DFT results

Compound & Space group & Case & Method & Remark & Result & expt. \\
\hline
SiC₂O₄ & C2/c & - & HSE06 & - & calculated min. direct gap 2.861 eV & - \\
HoSb2O4Cl & P4/mmm & - & SevenNet-0 (machine-learned potential) & - & volume 16 A^3/atom & - \\
Mo₂Sb₃ & R-3c & - & OFR2 & - & electronic DOS in a window of about ±0.2 eV centered on the Fermi energy 0.986 states/eV per atom & - \\
CsKPdSe₂ & Imm2 & - & SCAN & - & hole effective mass mh* harmonically averaged over directions 1.075 m_e & - \\
La₂ZnIrO₆ & P2₁/c & - & OFR2 & - & magnetic moment 0.1 μ_B/atom & - \\
Sc₄Pd₂AgIn & R-3m & (11-20) in-plane biaxial strain of -1% & r²SCAN & - & volume 19 A^3/atom & - \\
Mn₂MoN & P-6m2 & - & r²SCAN & - & electronic DOS in a window of about ±0.2 eV centered on the Fermi energy 0.782 states/eV per atom; Fermi velocity averaged over the Fermi surface 2.790 10⁵ m/s; spin polarisation in the vicinity of the Fermi level -20.47 %; maximum spin magnetic moment on a single atom 2.135 μB & - \\
ZrGe₃ & Cmcm & - & PBEsol & - & ΔEf -0.5 eV per atom & - \\
Sr2As2O2Se3 & C2/m & on the lattice of Sr2Sb2O2Se3 & HSE06 & - & mean NN distance 2.257 Å; average As-site bond length (first coordination sphere) 1.750 Å & - \\
Sc₄Li₃Zn & P4/mmm & - & LDA & doubtful: it includes the strain energy of another functional's geometry & ΔEf 0.1 eV per atom & - \\
Fe₅Ga & P4/mmm & - & r²SCAN & - & magnetic moment 2.1 μ_B/atom & - \\
RbInI₄O₁₂ & C2 & under biaxial strain of +1% in the (001) plane, other dimensions fixed & M06-HF & - & calculated VBM–CBM gap 11.1 eV & - \\
YBi₃Mo₄N₁₂ & C2 & - & PET-OMAD-S (machine-learned potential) & - & ΔEf -0.2 eV per atom & - \\
C₂₈H₁₄Cl₂N₄ & P-1 & - & PET-MAD-S 1.6+D3(BJ) (machine-learned potential) & doubtful: it relaxed to a cell whose proportions differ from the given one's by over 8% & volume 11 A^3/atom & volume = 11.19 Å³/atom (274 K, diffraction) \\
Mn₂BiSb₃ & Fmm2 & in the Ti₂BiSb₃ lattice & r²SCAN & - & electronic DOS in a window of about ±0.2 eV centered on the Fermi energy 0.511 states/eV per atom; spin polarisation in the vicinity of the Fermi level -23.80 %; maximum spin magnetic moment on a single atom 3.778 μB & - \\
K₄OBr₂ & I4/mmm & - & r²SCAN & - & lattice parameter a 5.146 Å; unit-cell parameter c 16.52 Å; density ρ 2.521 g/cm3; mean NN distance 2.781 Å; shortest Br nearest-neighbour distance 3.324 Å; distance from Br to its farthest first-shell neighbor 3.643 Å & a = 5.145, c = 16.527 Å (anti-K2NiF4 type) \\
PtCo3Ga4 & R3 & on the lattice of PtPd3Ga4 & PBEsol+DMFT & - & highest long-lived on-site d-electron moment in the paramagnetic (PM) phase 0.612 μB; largest equal-time local magnetic moment of any d shell 1.519 μB; mass enhancement m*/m 2.044 & - \\
V₂AgO₆ & P-1 & under an applied pressure of 2 GPa & PBEsol & - & distance from O to its farthest first-shell neighbor 2.036 Å; relative volume variation -15.74 % & - \\
Li₂LaNi & Cmcm & - & PBEsol & - & ΔEf 0.0 eV per atom & - \\
Si₆CSn₄Ge & P1 & under biaxial strain of -1.5% in the (010) plane, other dimensions fixed & HSE06 & - & calculated VBM–CBM gap 0.3 eV & - \\
CoAsO₄ & Pnc2 & - & rev-vdW-DF2 & - & compression modulus 222 GPa & - \\
Mn3AsCl2Br & Pm & -0.5% biaxial strain in the (010) plane & r²SCAN & - & calculated VBM–CBM gap 0.0 eV & - \\
VIr & P4/mmm & in the VCu lattice & PBEsol & - & Debye temperature (elastic) 414.8 K & - \\
cobalt digermanide & P4₂/mnm & under biaxial strain of +3% in the (001) plane, other dimensions fixed & r2SCAN+SOC & - & electronic DOS in a window of about ±0.2 eV centered on the Fermi energy 0.507 states/eV per atom & - \\